GGA-PBE gives pilsenite (Bi4Te3) (R-3m) a theoretical band gap Eg of 0.00 eV.
r²SCAN predicts that Cu7PbSn (P4/nmm) has a theoretical band gap Eg of 0.00 eV.
GGA-PBE gives LiSm2IrO6 (P21/c) (remark: 4f levels left out) a theoretical band gap Eg of 0.00 eV.
r2SCAN+rVV10 gives Co3CrO4(OH)4 (Pm) a theoretical band gap Eg of 1.16 eV.
HSE06+D3 predicts that HeHg3 (P63/mmc) has a theoretical band gap Eg of 0.00 eV.
HSE predicts that Lu2ThWO8 (I-4) has a theoretical band gap Eg of 4.39 eV.
Experimentally, Cd(OH)2 (P-3m1) has a band gap of 4.45 eV (nanostructure, 40 nm, optical absorption). HSE gives Cd(OH)2 (P31m) a theoretical band gap Eg of 3.27 eV.
r²SCAN predicts that PrAu4Zn (R3m) (remark: 4f levels left out) has a theoretical band gap Eg of 0.00 eV.